At the LAK level, PbSn3Te3Se in Amm2 shows a calculated VBM–CBM gap of 0.16 eV.

According to HSE06, CsPbCO$_{3}$F in P$\bar{6}$m2, #187 has a calculated VBM–CBM gap of 4.70 eV. Experimentally, it has a band gap of 4.1 eV (experimental value quoted from Tran et al. 2014).

At the HSE06 level, ScTiSnN in P$\bar{6}$m2, #187 shows a calculated VBM–CBM gap of 0.00 eV.

At the LDA (VWN) level, Zn$_{3}$Ge in Pm$\bar{3}$m, #221 (in the unit cell of Cu$_{3}$Ge) shows a calculated VBM–CBM gap of 0.00 eV.

At the LDA level, HgAlSe in P-6m2 shows a calculated VBM–CBM gap of 0.00 eV.

According to PBEsol, Mg$_{6}$ZnGa in Pm$\bar{3}$, #200 has a calculated VBM–CBM gap of 0.00 eV.

According to SCAN0, Y2Se3 in C2/m (+3% biaxial strain in the (001) plane) has a calculated VBM–CBM gap of 3.02 eV.

According to revTPSS, La$_{4}$AgAl in P4/mmm, #123 has a calculated VBM–CBM gap of 0.00 eV.

At the HSE06 level, Rb$_{2}$NaInF$_{6}$ in I4/m, #87 (under biaxial strain of +3.6% in the (110) plane, other dimensions fixed) shows a calculated VBM–CBM gap of 7.48 eV.

According to r2SCAN+SOC, HfNb$_{5}$ in Cmmm, #65 (under 7.5 GPa pressure) has a calculated VBM–CBM gap of 0.00 eV.

According to HSE06, Zr$_{2}$BiSb in R3m, #160 has a calculated VBM–CBM gap of 0.00 eV.

According to HSE06, cadmium germanium phosphide chalcopyrite has a calculated VBM–CBM gap of 1.68 eV. When it is measured, the band gap is 1.8 eV.